Simulation summary

At the r²SCAN level, monoclinic yttrium oxytungstate [C2/c, No. 15] shows a self-trapping energy E_ST for electrons of 0.73 eV, a depth of the electron polaron state below the conduction band minimum of 1.66 eV and an E_ST (electron localised on a metal or metalloid) of 0.73 eV.

According to r²SCAN, the (001) surface plane of tetragonal Mg2CdP2 [I-42d, No. 122] (remark: may be polar) has a surface energy γ of 0.88 J/m^2.

According to r2SCAN+rVV10, orthorhombic Ba2Sn [Pnma, No. 62] has a mean atomic volume of 43.4 A^3/atom.

According to r2SCAN+rVV10, orthorhombic K2Au2TiTe4 [I222, No. 23] has a density of 6.00 g cm⁻³, an E_hull (compound itself excluded from the hull) of 111 meV per atom and a cohesive energy of 3.37 eV/atom.

At the r2SCAN+rVV10 level, the (0001) surface plane of trigonal Y2ZrC2 [P-3m1, No. 164] shows a surface energy γ of 0.99 J/m^2.

At the r²SCAN level, the (116) surface plane of tetragonal CuAu7 [I4/mmm, No. 139] shows a surface energy γ of 0.96 J/m^2.

At the r²SCAN level, tetragonal Ba2Ag2O5 [P42/m, No. 84] shows a modulus of rigidity (G) of 29 GPa and a tensile modulus of 78 GPa.

At the r2SCAN+rVV10 level, the (110) surface plane of tetragonal HgZnSe2 [I-42d, No. 122] shows an E_vac − E_VBM of 5.75 eV.

At the r²SCAN level, cubic Zr4Ni5Sn4 [P-43m, No. 215] shows a formation enthalpy of -0.64 eV/atom.

According to r²SCAN, the (11-1) surface plane of monoclinic La5NSe4 [C2/m, No. 12] has an E_vac − E_F of 2.40 eV.

At the r²SCAN level, the (110) surface plane of trirutile magnesium antimonate shows a surface energy γ of 1.40 J/m^2.

At the r²SCAN level, monoclinic Ca3Gd9Al13Si7O44N4 [C2, No. 5] shows a density of 5.42 g cm⁻³ and an E_hull (compound itself excluded from the hull) of 38 meV per atom.

According to r2SCAN+rVV10, against HSE06's band edges, the H interstitial in cubic MgHg3Te4 [P-43m, No. 215] has a formation energy of H_i⁺ at the VBM of 1.04 eV.

According to r²SCAN, CsTa14Nb4W4As4 [P4/mmm] has a modulus of rigidity (G) of 40 GPa and a tensile modulus of 106 GPa.

At the GGA-PBEsol level, Zr6Sn2C [Fm-3m] shows a mean atomic volume of 19.9 A^3/atom.

At the r²SCAN level, rhombohedral SrLaAlHfO6 [R3, No. 146] shows a formation enthalpy of -3.59 eV/atom.

According to r²SCAN, trigonal Ni3GeSi5 [P-3m1, No. 164] has a modulus of rigidity (G) of 54 GPa and a tensile modulus of 145 GPa.

At the a hybrid's calculation of manganese's light (HSE06 ΔSCF on r2SCAN+U's structure, scaled to measurement) level, monoclinic Cu2Mg2PH4Cl7 [Pc, No. 7] (ion: Mn2+) shows an E_em(Mn²⁺) of 2.28 eV.

According to r2SCAN+D4, Li3Zr2Ir4Te12 [P2/m] has a mean atomic volume of 25.3 A^3/atom.

According to r2SCAN+U, Hf2TiO6 [Pbcn] has a magnetic moment per atom of 0.00 μ_B/atom.

At the r²SCAN level, triclinic NbMo6S8 [P-1, No. 2] shows a mean atomic volume of 18.7 A^3/atom.

According to r²SCAN, hexagonal Sc4NiAu3Pb4 [P63mc, No. 186] has a modulus of rigidity (G) of 33 GPa and a tensile modulus of 87 GPa.

According to QSGW with the vertex, YCdAsSe [P3m1] has a vertex-corrected QSGW band gap of 2.06 eV and a vertex-corrected QSGW direct band gap of 2.43 eV.

At the r²SCAN level, triclinic Cs8RaTi2O9 [P1, No. 1] shows a bulk modulus B_0 of 25 GPa.

According to r²SCAN, rhombohedral NaCaLa3O6 [R-3c, No. 167] has a theoretical min. direct gap of 4.45 eV.

At the HSE level, monoclinic PdPtF8 [C2, No. 5] shows a theoretical min. direct gap of 2.58 eV.

At the r2SCAN+rVV10 level, triclinic BiTeOF7 [P-1, No. 2] shows a depth of the electron polaron state below the conduction band minimum of 3.30 eV, a self-trapping energy E_ST for electrons of 1.53 eV and an E_ST (electron localised on a metal or metalloid) of 1.53 eV.

At the r²SCAN level, the (210) surface plane of triclinic Sr7Sn23Sb2O32 [P1, No. 1] (remark: may be polar) shows a surface energy γ of 0.42 J/m^2.

According to HSE06 (on a learned potential's structures, which DFT didn't relax again where its forces were small, with any size correction from that potential's own relaxations, and in HSEsol's lattice), Mg2As2O7 [Fd-3m] (ion: Cu, by: interstitial, directions: 1) has a HSE06-calculated migration energy E_m of Cu_i along the easiest route of 2.25 eV.

At the r2SCAN+D4 level, a neutral N vacancy in ThSi2N2 [P-3m1] (N-rich) shows a ΔE_f of 2.78 eV.

According to revTPSS, tetragonal BaNiPdGe2 [I-4m2, No. 119] has a magnetic moment per atom of 0.00 μ_B/atom.

According to r2SCAN+rVV10, tetragonal Ac5AgS4 [P4/mmm, No. 123] has a density of 7.76 g cm⁻³, an E_hull (compound itself excluded from the hull) of 51 meV per atom, a cohesive energy of 5.33 eV/atom and a total density of states (TDOS) at E_F of 0.61 per eV per atom.